First-principles data

DFT (LDA) run on InAlO3 (C2/m) finished: atomic volume = 10.6 A^3/atom
DFT-PBEsol run on Ta2SiTe2, two-dimensional (2D) nanosheet finished: mean nearest-neighbour distance = 2.629 angstrom, vertical height h between the lowest and highest atoms = 6.394 angstrom, unit cell dimension a = 3.667 angstrom, mean bond length between the Te site and its 3 nearest neighbours = 2.823 angstrom
DFT-PBEsol run on C49 hafnium disilicide (Cmcm) finished: unit cell dimension a = 3.653 angstrom, b-axis length = 14.37 angstrom, cell parameter along the c axis = 3.636 angstrom, theoretical density = 8.165 g/cc, mean nearest-neighbour distance = 2.553 angstrom, minimum distance from Hf to any other atom = 2.674 angstrom [lab value: a = 3.672, b = 14.57, c = 3.641 Å (diffraction, on the paper's own axes), density = 8.03 g/cm³ (orthorhombic, theoretical (X-ray) density)]
PET-OMat-S (machine-learned potential) run on In4GaPAs4 (I4mm), biaxially strained by +2.25% in the (001) plane finished: atomic volume = 23.4 A^3/atom
MACE-MPA-0 (machine-learned potential) run on ScGaAlN3 (Imm2) finished: Voigt–Reuss–Hill shear modulus = 106.7 GPa, Young's modulus (Voigt–Reuss–Hill average) = 274.4 GPa
DFT-PBEsol run on BiCoO2S (Pmm2) finished: magnetization M = 0.00 μ_B/atom
PBE+D3(BJ) run on ordered W0.5Mo0.5Se2 (Pm) finished: theoretical density = 8.168 g/cc, mean nearest-neighbour distance = 2.540 angstrom, unit cell dimension a = 5.912 angstrom, b-axis length = 3.276 angstrom, cell parameter along the c axis = 12.51 angstrom, conventional unit-cell parameter β = 90.01 deg
DFT-PBEsol run on ordered Si0.5Ge0.5 (P63/mmc) (remark: doubtful) finished: density of states N(E) averaged over approximately E_F ± 0.2 eV = 0.340 states/eV per atom